Rh2NiSn (Fm-3m): calculated and measured properties

### Volume
| source | value | notes |
|---|---|---|
| PBEsol | 14.24 Å³/atom | calculated |
| rSCAN | 14.56 Å³/atom | calculated |
| PBE | 14.85 Å³/atom | calculated |
| MACE-MPA-0 (machine-learned potential) | 14.74 Å³/atom | calculated |
| r²SCAN | 14.46 Å³/atom | calculated |
| PET-OMat-S (machine-learned potential) | 14.81 Å³/atom | calculated |
| lab | 14.44 Å³/atom | diffraction |

### Net moment
| source | value | notes |
|---|---|---|
| PBEsol | 0.245 μB/atom | calculated |
| HSE06 | 0.353 μB/atom | calculated |
| revPBE | 0.264 μB/atom | calculated |
| rSCAN | 0.31 μB/atom | calculated |
| PBEsol+SOC | 0.241 μB/atom | calculated |
| PBE | 0.255 μB/atom | calculated |
| optPBE-vdW | 0.24 μB/atom | calculated |
| WC | 0.237 μB/atom | calculated |
| r²SCAN | 0.309 μB/atom | calculated |
| LDA | 0.212 μB/atom | calculated |
| HSE12 | 0.378 μB/atom | calculated |
| lab | 0.15 μB | saturation moment per atom, L2_1 Heusler, 4.2 K, in 66 kOe field |

### Lattice constant a
| source | value | notes |
|---|---|---|
| PBE | 6.196 Å | calculated |
| r²SCAN | 6.14 Å | calculated |
| PBEsol | 6.107 Å | calculated |
| lab | 6.136 Å | L2_1 Heusler, 293 K |